Sr2Au3In4Ga (P-4m2)
functional: DFT-r2SCAN
interband ε2 (3 eV): 9.9
interband ε2 (5 eV): 4.9

Sr2LuReO6 (P21/c)
functional: DFT-r2SCAN
nearest neighbours (Re–O): 1.94 Å
nearest neighbours (Lu–O): 2.16 Å
nearest neighbours (Sr–O): 2.55 Å

AlRhF6 (R-3)
functional: DFT-r2SCAN
electron mass (in the ab plane): 8.8 m_e
electron mass (along c): 4.0 m_e

Bi2Sn2S5 (P-3m1)
functional: r2SCAN+rVV10 shifted to the HSE06 gap
refractive index at long wavelengths: 4.22
electronic permittivity: 17.8
refractive index at 589 nm: 4.62
birefringence at long wavelengths: 0.194
birefringence at 589 nm: 0.520
onset of direct absorption at 1 per μm: 0.87 eV

TlCrO4 (Pnma)
functional: DFT-r2SCAN
formation energy: -1.51 eV/atom

Li2VI4 (Cmmm)
functional: DFT-HSE06
sizes of the largest moments within atomic spheres (V): 2.71 μB

MoCoGe (Pnma)
functional: DFT-r2SCAN
resistivity times mean free path along worst axis: 30.0 ×10⁻¹⁶ Ω m²
spin polarisation of current: 15 %

Y8AsTe4Se3 (R-3m)
functional: r2SCAN+rVV10
states at the Fermi level per eV per atom of its element (Y 4d): 0.61
states at the Fermi level per eV per atom of its element (As 4s): 0.006
states at the Fermi level per eV per atom of its element (As 4p): 0.047
states at the Fermi level per eV per atom of its element (Te 5s): 0.004
states at the Fermi level per eV per atom of its element (Te 5p): 0.073
states at the Fermi level per eV per atom of its element (Se 4p): 0.040

Sc4SiSb (C2/c)
functional: DFT-r2SCAN
electrons per atom (filled shells, Sc 3d): 1.9
band centre from the Fermi level (filled shells, Sc 3d): -1.50 eV
electrons per atom (filled shells, Si 3p): 3.2
band centre from the Fermi level (filled shells, Si 3p): -2.93 eV
electrons per atom (filled shells, Sb 5s): 1.6
band centre from the Fermi level (filled shells, Sb 5s): -10.10 eV

SrAu2Bi (Fm-3m)
functional: r2SCAN+rVV10
wavelength (dip in reflectance): 510 nm
reflectance (dip in reflectance): 48 %

TaFeRuPt (Pmmm)
functional: DFT-r2SCAN
plasma frequency: 4.70 eV
rms Fermi velocity: 5.28 ×10⁵ m/s
resistivity times mean free path: 13.0 ×10⁻¹⁶ Ω m²
lowest plasma frequency: 4.49 eV
highest plasma frequency: 4.82 eV
resistivity times mean free path along best axis: 12.7 ×10⁻¹⁶ Ω m²

CsBiMo2O8 (P-3)
functional: r2SCAN+SOC
valence spin splitting: 0.00 meV
valence spin splitting coefficient α: 0.00 eV Å
conduction spin splitting: 0.00 meV
conduction spin splitting coefficient α: 0.00 eV Å

DyFe2Ge2 (I4/mmm)
functional: DFT-r2SCAN
plasma frequency: 3.95 eV
rms Fermi velocity: 5.73 ×10⁵ m/s
resistivity times mean free path: 20.0 ×10⁻¹⁶ Ω m²
lowest plasma frequency: 3.73 eV
highest plasma frequency: 4.36 eV
resistivity times mean free path along best axis: 19.0 ×10⁻¹⁶ Ω m²

BiCr(PO4)2 (P-3m1)
functional: r2SCAN+U
sizes of spin moments (with spin-orbit coupling, Cr): 2.41 μB

NaIn(BF4)2 (P-3)
functional: DFT-r2SCAN
distance to the next valence band: 2.47 eV

Gd2W2O7 (I41/a)
functional: r2SCAN+U
electron mass (in the ab plane): 1.5 m_e
electron mass (along c): 2.3 m_e

Mn3FeO8 (R-3m)
functional: r2SCAN+U+rVV10
field gradient Vzz (Mn): 2.21 ×10²¹ V/m²
field gradient's asymmetry (Mn): 0.31
quadrupole coupling size (Mn): 17.6 MHz
highest NQR line (Mn): 5.18 MHz
field gradient Vzz (Fe): 19.3 ×10²¹ V/m²
field gradient's asymmetry (Fe): 0.11

Zr3InS (C2/m)
functional: DFT-r2SCAN
resistivity times mean free path along worst axis: 63.2 ×10⁻¹⁶ Ω m²

cubic quadruple perovskite CaMn7O12
functional: r2SCAN+U
magnetisation: 1.56 T
spin polarisation at Fermi level: 100 %

K2Li2USe4 (C2/m)
functional: r2SCAN+rVV10
quadrupole coupling size (Li): 0.028 MHz
highest NQR line (Li): 0.014 MHz

Tl3NbS4 (P-1)
functional: r2SCAN+rVV10
mean Bader basin volume (Tl): 30.1 Å³
mean Bader basin volume (Nb): 14.0 Å³
mean Bader basin volume (S): 29.8 Å³

Li2FeCl4 (Cmmm)
functional: r2SCAN+U
energy above hull: 5 meV/atom
density: 2.58 g/cm³

Sc2ZnSe (Cmcm)
functional: DFT-r2SCAN
colour CIELAB (L*): 69
colour CIELAB (a*): 6
colour CIELAB (b*): 12
colour CIELAB (C*): 13

MnCu5 (Cmmm)
functional: DFT-r2SCAN
magnetisation: 0.67 T
spin polarisation at Fermi level: -17 %

CsOsC3O3Cl3 (P21/c)
functional: DFT-r2SCAN
mean Bader basin volume (Cs): 39.6 Å³
mean Bader basin volume (Os): 14.0 Å³
mean Bader basin volume (C): 9.6 Å³
mean Bader basin volume (O): 20.3 Å³
mean Bader basin volume (Cl): 33.7 Å³

NaIF6 (R-3)
functional: DFT-HSE06
calculated band gap: 5.44 eV

Cu2MgSbSe4 (I-42m)
functional: r2SCAN+rVV10
electrons per atom (filled shells, Cu 3d): 9.7
band centre from the Fermi level (filled shells, Cu 3d): -2.27 eV
electrons per atom (filled shells, Sb 5s): 1.8
band centre from the Fermi level (filled shells, Sb 5s): -9.58 eV
electrons per atom (filled shells, Sb 5p): 2.5
electrons per atom (filled shells, Se 4p): 4.8

SrBiO2(NO3) (Cm)
functional: DFT-r2SCAN
mean Bader charge (Sr): 1.67 e
mean Bader charge (Bi): 1.84 e
mean Bader charge (N): 0.89 e
mean Bader charge (O): -0.88 e

C6H8O2 (C2/m)
functional: DFT-HSE06
calculated least direct gap: 6.91 eV
calculated band gap with spin-orbit coupling: 6.88 eV

CsLa2CuSe3S (Cmcm)
functional: r2SCAN+rVV10
formation energy: -1.86 eV/atom

SrTe3O8 (C2/c)
functional: DFT-r2SCAN
volume: 14.5 Å³/atom
measured: SrTe3O8 (P42/m): volume = 13.15 Å³/atom (295 K, diffraction)

C28H20Cl6N4 (P-1)
functional: r2SCAN+rVV10 shifted to the HSE06 gap
refractive index at 589 nm (at 42° from c): 1.68
refractive index at 589 nm (at 36° from b): 1.93
refractive index at 589 nm (at 26° from a): 3.43